Calculated properties

With PET-OMAD-S+D3(BJ) (machine-learned potential), we obtain for orthorhombic TaVO5 in Pmc2_1 (+1.5% (001) biaxial strain) a volume per atom of 15 Å³/atom. In the lab, unstrained TaVO5 (Pnma) shows a volume of 16.19 Å³/atom (diffraction).

Calculations on monoclinic RbTlP in C2/m with PBEsol yield a volume per atom of 29 Å³/atom.

With B1WC, we obtain for monoclinic Na2Se5 in C2/m a volume per atom of 24 Å³/atom.

Calculations on MgZnSiAl2 in I4mm with r2SCAN yield a volume per atom of 18 Å³/atom.

With SCAN+rVV10, we obtain for KSmS2 in R-3m a volume per atom of 27 Å³/atom. Experimentally, it has a volume of 26.78 Å³/atom (293 K, diffraction).

With OFR2, we obtain for tetragonal AgCu in P4/mmm a volume per atom of 14 Å³/atom.

Calculations on tetragonal CoPt3 in P4/nmm with HSE06 (remark: doubtful: it relaxed to a cell whose proportions differ from the given one's by over 8%) yield a volume per atom of 14 Å³/atom. Experimentally, CoPt3 (Pm-3m) has a volume of 14.06 Å³/atom (diffraction).

With PBEsol, we obtain for monoclinic TaTiSi3C5 in Cm (uniaxially strained by +1% along [001]) a volume per atom of 12 Å³/atom.

With PBEsol, we obtain for orthorhombic PdSn3P4 in Fmm2 a volume per atom of 24 Å³/atom.

With PBEsol, we obtain for WNi2 in C2/m a volume per atom of 12 Å³/atom.

With HSE06, we obtain for tetragonal Ba2TaO4 in I4/mmm (uniaxially strained by +1.6% along [001]) a volume per atom of 16 Å³/atom.

With r2SCAN, we obtain for TaTi3O8 in R-3 a volume per atom of 10 Å³/atom.